Simulation summary

- cubic Cs₃AlF₆, (110) face, 9.8 Å film: r²SCAN mean distance to the nearest neighbour 2.161 Å, distance between the film's outermost nuclei 8.759 Å, shortest distance between two atoms 1.784 Å
- theta-TaN, C_N, 1 in 18: PBE (remark: doubtful) density of states within about 0.4 eV of the Fermi level 0.142 states/eV per atom
- CoSi, (001) film, about 9 Å thick, with Ni for the outermost Co: PBE (remark: doubtful) density of states at the Fermi level 0.373 states/eV per atom
- GaP: PET-MAD-S 1.6+D3(BJ) (machine-learned potential) volume 19.9 Å³/atom [measured: volume = 20.24 Å³/atom (diffraction)]
- InGa₄P₅ in Cm, monoclinic: PBEsol calculated band gap 1.38 eV
- TaW6Mo in R-3m, neutral Mo vacancy, 32-atom cell, from the pure elements: SCAN (remark: doubtful: it includes the strain energy of another functional's geometry) formation energy 4.49 eV
- WSTe in P6̄m2, hexagonal, As_S, 1 in 8: vdW-DF-cx calculated widest gap near the Fermi level 0.407 eV, calculated gap between filled and empty levels 0.000 eV
- CaCuP in P6₃/mmc, hexagonal, (112̄0) face, 4.0 Å film: PBEsol electron affinity 2.90 eV
- HfZrO4 in I41/a, (110) surface, 7.1 Å film: PBEsol ionization potential 5.84 eV
- CuSnO₂ in P4mm, tetragonal, sheet, 1 layer: MACE-MPA-0 (machine-learned potential) (remark: doubtful: it includes the strain energy of another functional's geometry) formation energy -0.96 eV/atom
- CaLaCd₂, (110) film, about 11 Å thick, with Y for the outermost Ca: PBE work function 2.64 eV
- high quartz (SiO₂): PBE+D3 formation energy -2.74 eV/atom [measured: SiO2 (alpha quartz, P3121): formation enthalpy = -910.94 kJ/mol]
- HfTiSi₂ in P2₁/m, monoclinic, (010) face, 3.7 Å film: revPBE (remark: doubtful: it includes the strain energy of another functional's geometry) surface energy 1.74 J/m2
- Sc₂ZnPb in P4/mmm, tetragonal, (110) face, 9.8 Å film: PBE density of states within about 0.2 eV of the Fermi level 1.089 states/eV per atom
- ZrTiSi₂ in Pmn2₁, orthorhombic: optB88-vdW (remark: doubtful: it includes the strain energy of another functional's geometry) formation energy -0.77 eV/atom
- BiTeI in P3m1, trigonal, sheet, 2 layers: PET-MAD-S 1.6+D3(BJ) (machine-learned potential) cleavage energy 0.30 J/m2
- InGaSbBi in R3m, rhombohedral, neutral Vac_In, 28-atom cell: RPBE density of states within about 0.4 eV of the Fermi level 0.340 states/eV per atom
- ZrCuSi₂ in P4/nmm, tetragonal, (100) face, 5.5 Å film: CHGNet 0.3.0 (machine-learned potential) surface energy 1.40 J/m2
- TaSiC₂ in P6₃mc, hexagonal, neutral Vac_C (3-fold site), 32-atom cell: PBEsol density of states within about 0.4 eV of the Fermi level 0.341 states/eV per atom
- InAlN₂ in R3m, rhombohedral, neutral Vac_N (next to 1 Al), 28-atom cell: PBE+D4 calculated widest gap near the Fermi level 1.845 eV, calculated gap between filled and empty levels 0.000 eV [measured: Al0.5In0.5N (alloy, wurtzite, P63mc): optical gap = 2.56 eV (film, sputtered on sapphire, degenerate n-type 10^20-10^21 cm-3, Burstein-Moss shifted)]
- Mn₂NH in R3̄m, rhombohedral: PBE lattice constant a 2.776 Å, lattice constant c 13.69 Å
- TiVO4 in I-4m2: LDA density of states within about 0.2 eV of the Fermi level 0.537 states/eV per atom, spin polarisation near the Fermi level 91.31 %, largest spin moment on one atom 1.025 μB
- MgY₂Ge₂ in P4/mbm, tetragonal, Si_Ge, 25% Si: AM05+SOC density of states within about 0.4 eV of the Fermi level 0.326 states/eV per atom
- InGaP₂ in Pm, monoclinic, neutral Vac_In (site 2 of 3), 24-atom cell: RPBE (remark: doubtful) net spin moment of the cell 0.253 μB, largest spin moment on one atom 0.075 μB
- LiBS2 in I-42d: HSE03 calculated band gap 3.22 eV
- α-MnSO₄, N_O (3-fold site), 4.17% N: PBE calculated widest gap near the Fermi level 0.747 eV, calculated gap between filled and empty levels 0.184 eV
- Y₄PS₃ in Pm3̄m, cubic: LDA formation energy -2.20 eV/atom
- GeSi3 in P2/m, (100) surface, 12.8 Å film, hydrogen-capped: PBE ionization potential 4.68 eV
- In₃GaTe₂Se₂ in P3m1, trigonal, Ge_In (next to 1 In and 3 Te), 1 in 12: PET-OMat-S+D3(BJ) (machine-learned potential) substitution energy 0.73 eV
- InP, neutral Vac_In, 32-atom cell: PBEsol mean outward shift of the defect site's first shell of neighbours -0.215 Å, largest shift of a host atom 0.215 Å
- CoFe, (100) film, about 8 Å thick, with Pt for the outermost Fe: LDA magnetic moment 1.85 μB/atom
- 6R-PbI₂, sheet, 1 layer: HSE06 calculated smallest direct gap 3.671 eV [measured: PbI2 (P63mc): optical gap = 2.58 eV (nanostructure, 3 layers, 3 nm, 4 K, exciton photoluminescence peak wavelength)]